DFT results

With HSE06@PBE, we obtain for ordered MoSe0.25Te1.75 [Pm] (biaxial ε∥ = -1.6%, (001) plane) a calculated band gap of 1.09 eV.
Calculations on Ge2Y2Te5 [P-3m1] with LDA yield a calculated band gap of 0.86 eV.
Calculations on Ge3As4 [P-43m] with GW (G0W0 from PBE) (remark: doubtful: the step to a band edge, which was taken from another method's bands, may not hold here) yield a calculated band gap of 0.43 eV.
Calculations on high quartz (SiO2) (+2% biaxial strain parallel to (11-20), zero out-of-plane strain) with PBE yield a calculated band gap of 5.19 eV. Measurements on unstrained SiO2 (quartz, P3121) find a band gap of 9.0 eV (approximate).
With HSE03, we obtain for SrMn2As2 [P-3m1] (spins ferromagnetic) a calculated band gap of 0.00 eV.
Calculations on GaAlO3 [R3m] (+1.6% biaxial strain parallel to (11-20), zero out-of-plane strain) with HSE06@PBE yield a calculated band gap of 4.42 eV. In experiments on GaAlO3 (alloy, R-3c), the band gap is 6.45 eV (film, XPS energy-loss onset).
Calculations on TiWO5 [Amm2] (+1.6% uniaxial strain parallel to [010]) with LDA yield a calculated band gap of 0.00 eV.
Calculations on NbMo2 [Fmmm] (in the unit cell of WMo2) with LAK yield a calculated band gap of 0.00 eV.
With LDA, we obtain for alpha-GeTe [R3m] a calculated band gap of 0.35 eV. Experiment gives it an optical gap of 0.8 eV (crystalline, approximate absorption edge, probably Burstein-shifted above the true gap).
With HSE06@PBE, we obtain for NaTlSb2Se4 [C2/m] (+1% uniaxial strain parallel to [001]) a calculated band gap of 0.50 eV.
With HSE06@PBE, we obtain for ordered Cd0.5Zn0.5S [Pm] a calculated band gap of 2.40 eV.
With PBE, we obtain for Zn2Si [I4_1/amd] (in the unit cell of Zn2Ge) a calculated band gap of 0.00 eV.